Within GGA-PBEsol, HfO6PbSrTi (Pmm2) is found to have a formation energy of -2.95 eV per atom.
Within GGA-PBEsol, a neutral Sb-on-Al antisite in InAlSb2 (R3m) (28-atom cell) is found to have a theoretical widest gap near the Fermi level of 0.222 eV and a theoretical gap between filled and empty levels of 0.222 eV.
rutile tin dioxide(110) surface (13.5-Å-thick slab) was studied in HSE06@PBE, where its ionization potential equals 8.87 eV. When SnO2 (rutile, P42/mnm) is measured, the ionisation energy is 8.5 eV.
Within PBE+D4, the (11-20) surface of In2NAs (P3m1) (3.9 Å film) is found to have an ionization potential of 5.10 eV.
Within r²SCAN, AlNZr2 MAX phase(10-10) surface (14.1-Å-thick slab) (remark: doubtful: it includes the strain energy of another functional's geometry) is found to have a surface energy of 2.34 J/m².
Within HSE06@PBE, α-quartz silica(10-10) surface (P3221) (11.4-Å-thick slab) is found to have a theoretical smallest direct gap of 4.499 eV. When bulk SiO2 (P42/mnm) is measured, the optical gap is 8.75 eV (single crystal, 290 K, optical absorption threshold).
Within WC, Al2TaNbO8 (aluminum tantalum niobium oxide) (Cm) (remark: doubtful) is found to have a hole mass (harmonic mean over directions) of 1.301 m_e.
The neutral Ga vacancy in intermetallic Au2InGa2 (P63/mmc) (30-atom cell, chemical potentials of the pure elements) was studied in r²SCAN, where its formation energy equals 0.99 eV.